Simulation summary

PaZrMoO6 [P-31c] was studied in r2SCAN+U, where its electron mass (in the ab plane) equals 11 m_e and its electron mass (along c) equals 19 m_e.

Within r2SCAN+rVV10, BaSb$_2$ [P2$_1$/m] is found to have a nearest neighbours (Sb–Sb) of 2.90 Å and a nearest neighbours (Ba–Sb) of 3.54 Å.

SrVSbO$_6$ [P$\bar{3}$1c] was studied in r²SCAN, where its nearest neighbours (V–O) equals 1.88 Å, its nearest neighbours (Sb–O) equals 1.98 Å and its nearest neighbours (Sr–O) equals 2.55 Å.

C$_4$H$_{12}$AlF$_5$N$_{10}$ [Fdd2] was studied in HSE, where its calculated band gap equals 5.72 eV.

Within r2SCAN+rVV10, TlUH2Br8 [P-1] is found to have a volume of 32.2 Å³ per atom.

Within r²SCAN, PrAlH6 [R-3m] is found to have a mean Bader charge (Pr) of 1.96 e, a mean Bader charge (Al) of 2.36 e and a mean Bader charge (H) of -0.72 e.

Within r2SCAN+rVV10, Cs2TeSe8 [P-1] is found to have an electrons per atom (filled shells, Se 4p) of 4.3 and a band centre from the valence band top (filled shells, Se 4p) of -3.64 eV.

Within r2SCAN+rVV10, C$_{18}$H$_{48}$GeSi$_4$ [R3] is found to have a mean electron mass of 0.94 electron masses.

Within r2SCAN+rVV10, RbCuZrTe₂S [No. 63] is found to have a states at Fermi level with spin-orbit coupling of 0.03 per eV per atom.

TiNbPd$_2$ [Pmmm] was studied in r²SCAN, where its states at the Fermi level equals 0.72 per eV per atom.

LaNi4Al [Cmmm] was studied in r²SCAN, where its plasma frequency equals 3.25 eV, its rms Fermi velocity equals 4.04 ×10⁵ m/s, its resistivity times mean free path equals 20.3 ×10⁻¹⁶ Ω m², its lowest plasma frequency equals 2.87 eV, its highest plasma frequency equals 3.67 eV and its resistivity times mean free path along best axis equals 17.0 ×10⁻¹⁶ Ω m².

ScCu$_5$Zn$_7$ [Imm2] was studied in r²SCAN, where its nearest neighbours (Cu–Cu) equals 2.43 Å, its nearest neighbours (Cu–Zn) equals 2.46 Å and its nearest neighbours (Sc–Zn) equals 2.88 Å.

Within r²SCAN, Fe2CoAl [Immm] is found to have a states at the Fermi level per eV per atom of its element (Fe 3d) of 0.59, a states at the Fermi level per eV per atom of its element (Co 3d) of 0.59 and a states at the Fermi level per eV per atom of its element (Al 3p) of 0.22.

Within HSE, LiRb₂SbCl₆ [Fm-3m] is found to have a calculated least direct gap of 4.19 eV, a calculated band gap with spin-orbit coupling of 3.51 eV and a calculated least direct gap with spin-orbit coupling of 4.08 eV.

Within r²SCAN, Bi$_6$TiV$_2$O$_{16}$ [C2] is found to have an electron mass (along b) of 0.94 m_e, an electron mass (at 3° from the normal to the ab plane) of 2.6 m_e and an electron mass (at 3° from a) of 9.3 m_e.

Cr$_3$Ti$_3$Nb$_2$O$_{16}$ [P1] was studied in r2SCAN+U, where its mean Bader basin volume (Cr) equals 7.5 Å³, its mean Bader basin volume (Ti) equals 6.9 Å³, its mean Bader basin volume (Nb) equals 9.2 Å³ and its mean Bader basin volume (O) equals 13.5 Å³.

Within HSE, Rb$_6$MgS$_4$ [P6$_3$mc] is found to have a calculated least direct gap of 2.94 eV and a calculated band gap with spin-orbit coupling of 2.94 eV.

Within r²SCAN, Ba$_2$Pd$_2$Zn [Immm] is found to have a field gradient Vzz (Ba) of 7.90 ×10²¹ V/m², a field gradient's asymmetry (Ba) of 0.70, a quadrupole coupling size (Ba) of 45.1 MHz, a highest NQR line (Ba) of 24.3 MHz, a field gradient Vzz (Pd) of 10.5 ×10²¹ V/m² and a field gradient's asymmetry (Pd) of 0.70.

Within r²SCAN, CuTi(PO$_4$)$_2$ [P1] is found to have an energy of formation of -2.33 eV per atom.

Within r²SCAN, AgZn4 [Immm] is found to have a states at the Fermi level per eV per atom of its element (Ag 4d) of 0.031 and a states at the Fermi level per eV per atom of its element (Zn 3d) of 0.005.

TaGa2 [I41/amd] was studied in r²SCAN, where its nearest neighbours (Ga–Ga) equals 2.59 Å and its nearest neighbours (Ta–Ga) equals 2.69 Å.

Within r2SCAN with spin–orbit coupling, Cs$_2$Li$_2$GeCl$_6$ [C2/m] is found to have a valence spin splitting of 0.00 meV, a valence spin splitting coefficient α of 0.00 eV Å, a conduction spin splitting of 0.00 meV and a conduction spin splitting coefficient α of 0.00 eV Å.

Within r²SCAN, BaCuZnGe$_2$ [I$\bar{4}$m2] is found to have a permittivity at 633 nm (ε1) of 5.5 and a permittivity at 633 nm (ε2) of 17.

LiTlIrF$_6$ [C2/c] was studied in r²SCAN (remark: Some of its fitted couplings may be false, so none of these values can be relied on), where its Curie Weiss temperature equals -1.3 K.

BaNiGa3 [Cmcm] was studied in r²SCAN, where its mean Bader basin volume (Ba) equals 25.0 Å³, its mean Bader basin volume (Ni) equals 17.9 Å³ and its mean Bader basin volume (Ga) equals 20.5 Å³.

Within r²SCAN, RaPt$_2$S$_4$ [P2$_1$/m] is found to have an energy above hull of 0.0 meV/atom, a cohesive energy of 4.55 eV/atom, a density of 7.57 g/cm³ and a formation energy with spin-orbit coupling of -1.006 eV/atom.

AgICl$_5$ [P$\bar{1}$] was studied in r2SCAN+rVV10, where its volume equals 30.1 Å³ per atom.

C$_{15}$H$_8$Br$_2$N$_2$ [P$\bar{1}$] was studied in r2SCAN+rVV10, where its mean electron mass equals 8.30 electron masses.

Within r²SCAN, Ca$_3$Ag$_6$Ga$_5$ [Pmmn] is found to have an electrons per atom (filled shells, Ag 4d) of 9.8, a band centre from the Fermi level (filled shells, Ag 4d) of -5.24 eV, an electrons per atom (filled shells, Ga 4s) of 1.4, a band centre from the Fermi level (filled shells, Ga 4s) of -6.32 eV, an electrons per atom (filled shells, Ga 4p) of 2.7 and a band centre from the Fermi level (filled shells, Ga 4p) of -2.58 eV.

Within r2SCAN+U, NiF2 [Pbcn] is found to have a volume of 10.9 Å³ per atom. Measurements on NiF2 (P42/mnm) find a volume of 11.11 Å³/atom (diffraction).

Within r²SCAN, Dy$_2$Mn$_{12}$P$_7$ [P$\bar{6}$] is found to have a mean Bader basin volume (Dy) of 15.1 Å³, a mean Bader basin volume (Mn) of 11.4 Å³ and a mean Bader basin volume (P) of 18.3 Å³.

Within r2SCAN+rVV10, La6Au2ON [P21/c] (remark: metallic, and in good metals electrons carry most of the heat) is found to have a bulk over shear modulus of 2.77, a longitudinal sound speed of 3.65 km/s, a transverse sound speed of 1.80 km/s, a mean sound speed of 2.02 km/s, a Debye temperature of 205 K and a minimum lattice thermal conductivity of 0.47 W/(m K).